r²SCAN run on Pd3Te4 (C2/m) finished: density of states N(E) averaged over approximately EF ± 0.4 eV = 0.499 states/eV per atom
OFR2 run on NpN (Fm-3m) finished: density of states N(E) averaged over approximately EF ± 0.4 eV = 1.803 states/eV per atom, degree of spin polarisation around EF = 64.84 %, max. atomic spin moment ms = 2.662 μB; vs observed: ordered moment = 1.4 μB (polycrystal, for Np)
MS0 run on SrLa3Au4 (P4/mmm), neutral La vacancy defect (site 3 of 3), calculated in a cell of 32 atoms finished: density of states N(E) averaged over approximately EF ± 0.4 eV = 0.737 states/eV per atom
HSE run on Sc2Au3In (P-3m1), neutral Au-on-In antisite, calculated in a cell of 36 atoms finished: density of states N(E) averaged over approximately EF ± 0.4 eV = 0.405 states/eV per atom